PBE predicts that ordered Hf₀.₇₅Ti₀.₂₅C (R3̄m) has a DOS within ~0.4 eV of EF of 0.158 states/eV per atom.

PBEsol predicts that an ordered AgIn₀.₅Ga₀.₅Se₂(100) slab (I4̄) (slab thickness = 15.0 Å) has a computed minimum vertical band gap of 0.557 eV. As measured, bulk AgIn0.5Ga0.5Se2 (alloy, I-42d) has a band gap of 1.4 eV (optical transmission edge).

HSE06@PBE predicts that a sheet of Janus SnSSe (P3m1) (3 layers) (remark: doubtful) has an electron affinity (EA) of 5.56 eV.

PET-OMat-S+D3(BJ) (machine-learned potential) predicts that zinc-blende InAs (F-43m) has a volume per atom of 28.6 Å3/atom. In experiments on InAs (F-43m), the volume is 27.79 Å³/atom (diffraction).